Computed values

Within HLE17, the point defect Cl_O (site 1 of 2) in Ca2Na3O6Ta (Fddd) (1 in every 12 substituted) is found to have a theoretical largest eigenvalue gap in the neighborhood of the Fermi level of 3.525 eV and a theoretical energy separation between the highest filled and lowest empty states of 0.548 eV.
The neutral point defect In_P (site 5 of 6) in Al4GaInP6 (P3m1) (simulation box of 36 atoms) was studied in r²SCAN+D4 (remark: doubtful: the moment doesn't fit the electron count, so bands are partly filled on this k-mesh), where its theoretical largest eigenvalue gap in the neighborhood of the Fermi level equals 0.389 eV and its theoretical energy separation between the highest filled and lowest empty states equals 0.000 eV.
The point defect Se_S (site 1 of 2) in Mg5MnS6 (C2/m) (16.7% Se doping) was studied in HSE06, where its theoretical largest eigenvalue gap in the neighborhood of the Fermi level equals 3.030 eV, its theoretical energy separation between the highest filled and lowest empty states equals 3.030 eV, its net spin magnetisation per cell equals 5 μB and its largest on-site spin moment equals 4.565 μB.
cubic copper nitride was studied in HSE06, where its theoretical largest eigenvalue gap in the neighborhood of the Fermi level equals 0.951 eV and its theoretical energy separation between the highest filled and lowest empty states equals 0.951 eV. Experimentally, it has a band gap of 1.75 eV.
ordered In0.5Al0.5As0.75Sb0.25 (P3m1) was studied in r²SCAN+rVV10, where its theoretical largest eigenvalue gap in the neighborhood of the Fermi level equals 0.605 eV and its theoretical energy separation between the highest filled and lowest empty states equals 0.605 eV.
ScAgSn2Se4 (P2/m) was studied in r2SCAN, where its theoretical largest eigenvalue gap in the neighborhood of the Fermi level equals 0.286 eV and its theoretical energy separation between the highest filled and lowest empty states equals 0.286 eV.
Within HSE06, Al3As4In4Sb3 (Imm2) is found to have a theoretical largest eigenvalue gap in the neighborhood of the Fermi level of 0.744 eV and a theoretical energy separation between the highest filled and lowest empty states of 0.744 eV.
Within HSE06@PBE, the point defect Se_Br in matlockite-type BaBrF (1 in every 8 substituted) is found to have a theoretical largest eigenvalue gap in the neighborhood of the Fermi level of 3.497 eV, a theoretical energy separation between the highest filled and lowest empty states of 1.498 eV, a net spin magnetisation per cell of 1 μB and a largest on-site spin moment of 0.344 μB. Experiment gives undoped BaBrF (P4/nmm) a band gap of 8.3 eV (excitation spectrum threshold).
The neutral point defect v_Cr in CoCrLa2O6 (R-3) (simulation box of 40 atoms) was studied in HSE06, where its theoretical largest eigenvalue gap in the neighborhood of the Fermi level equals 1.424 eV, its theoretical energy separation between the highest filled and lowest empty states equals 1.424 eV, its net spin magnetisation per cell equals 6 μB and its largest on-site spin moment equals 1.840 μB.
Within LDA, the neutral point defect v_O (site 2 of 3) in CaMoO5Si (C2/c) (simulation box of 32 atoms) (remark: doubtful: the moment doesn't fit the electron count, so bands are partly filled on this k-mesh) is found to have a theoretical largest eigenvalue gap in the neighborhood of the Fermi level of 0.781 eV and a theoretical energy separation between the highest filled and lowest empty states of 0.000 eV.
ScGeSbTe4 (P1) was studied in TASK, where its theoretical largest eigenvalue gap in the neighborhood of the Fermi level equals 0.425 eV and its theoretical energy separation between the highest filled and lowest empty states equals 0.425 eV.
Within DSH, a neutral S-on-Pb antisite in MgPb2S3 (Immm) (30-atom cell) is found to have a theoretical largest eigenvalue gap in the neighborhood of the Fermi level of 1.141 eV and a theoretical energy separation between the highest filled and lowest empty states of 0.000 eV.
Within HSE06, the point defect P_N (site 7 of 8) in ordered Sc0.625In0.25Ga0.125N (Cm) (1 in every 32 substituted) (remark: doubtful: the cell isn't fully relaxed) is found to have a theoretical largest eigenvalue gap in the neighborhood of the Fermi level of 2.105 eV and a theoretical energy separation between the highest filled and lowest empty states of 2.105 eV.
The point defect Br_Cl in As2Cl2Hg3 (P-1) (1 in every 10 substituted) was studied in CAM-B3LYP, where its theoretical largest eigenvalue gap in the neighborhood of the Fermi level equals 4.161 eV and its theoretical energy separation between the highest filled and lowest empty states equals 4.161 eV.
Within HSE06, Sn substituting for Bi in a sheet of SiBiTe3 (16.7% Sn) is found to have a theoretical largest eigenvalue gap in the neighborhood of the Fermi level of 0.969 eV, a net spin magnetisation per cell of 1 μB and a largest on-site spin moment of 0.178 μB.
Na substituting for Li in LiNb3O8 (Cm) (1 in 4) was studied in PBEsol, where its theoretical largest eigenvalue gap in the neighborhood of the Fermi level equals 2.404 eV and its theoretical energy separation between the highest filled and lowest empty states equals 2.404 eV. In experiments on undoped LiNb3O8 (P21/c), the band gap is 3.76 eV (powder, diffuse reflectance).